AlAg<sub>5</sub> [P4/mmm], +0.75% strain applied along the [100] axis / r2SCAN / calculated energy gap 0.00 eV
chalcopyrite InAgTe<sub>2</sub> / HSE06 / calculated energy gap 0.98 eV; vs experiment: band gap = 0.96 eV